First-principles data

rutile TiO2 with 1 Ti replaced by Hf in a supercell of 8 formula units, (110) film clamped to the lattice of RuO2, space group P1, the ideal rutile cell's axes a ≤ b, single domain at 0 K and fixed strain | LDA (remark: the same calculation in r2SCAN+rVV10 missed its lab check; a very soft mode makes the permittivity uncertain normal to the film; functionals disagree on how polar it is; for one orientation of the dopants; the cell is polar, so this may be a frozen ferroelectric's response; undoped rutile TiO2 comes out much too soft) | lowest principal static dielectric constant: 225 | principal static dielectric constant ε2 (ε1 ≤ ε2 ≤ ε3): 423 | maximum principal static relative permittivity: 1070
orthorhombic O3ScTb in Pnma | DD-PBE0 on r2SCAN+rVV10 geometries (remark: 4f levels left out) | computed energy gap: 6.68 eV; vs measured: O3ScTb (Pnma): optical gap = 5.61 eV (extrapolated as a direct edge, at an unstated temperature, by spectroscopic ellipsometry, on a film)
cobalt-doped ZrO2, antipolar orthorhombic phase (Pbca), 3.12% of cation sites doped, 1.56% of oxygen sites vacant as compensation, zero external stress, random alloy modelled by one Zr31CoO63 SQS | PBEsol (remark: not checked against measurements) | minimum pseudocubic lattice parameter: 5.018 angstrom | intermediate pseudo-cubic cell parameter: 5.079 angstrom | maximum pseudocubic lattice parameter: 5.240 angstrom
N on O's site near the interface of amorphous SiO2 on amorphous InGaZnO4 (model 2), z = 6.4 Å into amorphous InGaZnO4, with z = 0 at interface 1 | HSE06 (remark: one site in one model; a metastable level; the glass itself may hold the carrier; a nearby site is lower; a lower state of another sort isn't counted; includes a wider rearrangement of the stack; this method missed its lab check) | E(+2/+1) − EV, with EV of amorphous InGaZnO4: 1.64 eV
clean Si(111)-2×2 with adatoms, band of the antisymmetric B-H stretch of BH2 bonded to Si (one mode per cell) at the reacting site after the step BH3(g) → BH2* + H* (at an adatom and the nearest rest atom (bare Si and bare Si)), 1.5 nm² per periodic cell | PBEsol (remark: not checked against measurements; the product may have lower forms) | infrared intensity per cell for polarization perpendicular to the surface: 0.0 km/mol
gas-phase dissociative electron attachment e⁻ + SeEtF → SeF⁻ + C2H5 | B2GP-PLYP-D3(BJ)//ωB97X-D3(BJ) (remark: not checked against measurements) | thermodynamic threshold (T = 0 K): 0.44 eV
cyclo[CH(SiCl)CHCHCHCH] adsorbed on Si/Ti-terminated C54-TiSi2(131) (axes a < b < c) | RPBE//rev-vdW-DF2 (remark: the same calculation in rev-vdW-DF2 missed its lab check; some starts fell apart, so it may be short-lived) | formation energy (gas-phase reference states: HCl, SiH4, CH4, H2): 5.42 eV
Si0.5Ge0.5(100), with OH on each dimer's Si and H on its Ge, on alternate sides of the row, band of the Ge-H stretch of GeH bonded to three Si (one mode per cell), 1.2 nm² cell | PBEsol (remark: not checked against measurements; one random arrangement of the alloy; rough, from few k-points) | IIR per cell (in-plane, x + y): 110 km/mol
cubic CoSi in P2_13, free-standing 1.31 nm thick (100) film, 24-atomic-layer slab, Co/Si termination on both sides, each cleaved 0.87 Å above the next Co/Si layer, in-plane current along the more conductive <100> direction at 300 K | r2SCAN (remark: not checked against measurements; magnetic here, unlike the bulk, perhaps spuriously; functionals differ widely on its moments) | ballistic conductance per unit width at E − EF = -0.2 eV: 4.12 G₀/nm | ballistic conductance per unit width at E − EF = -0.1 eV: 3.42 G₀/nm | ballistic conductance per unit width at E − EF = +0.1 eV: 4.11 G₀/nm | ballistic conductance per unit width at E − EF = +0.2 eV: 3.62 G₀/nm
hexagonal N4Si3 in P6_3/m, β-Si3N4 structure, equibiaxial tensile strain in the (10-10) plane, out-of-plane lattice relaxed | r2SCAN | dilatation (V − V0)/V0 at ε_biaxial = 12%: 14.8 % | dilatation (V − V0)/V0 at ε_biaxial = 13%: 15.8 % | dilatation (V − V0)/V0 at ε_biaxial = 13.5%: 15.8 %
gaseous SnH2Et2, name: diethyldihydridotin | ωB97M-V without VV10//ωB97X-D3(BJ) | dipole moment μ: 0.84 D
the gas-phase ion-pair formation e⁻ + PH2(NEt2) → PH2⁻ + NEt2⁺ (rearranged) + e⁻ | PBE0-D3(BJ)//ωB97X-D3(BJ) (remark: not checked against measurements) | thermodynamic threshold (T = 0 K): 6.64 eV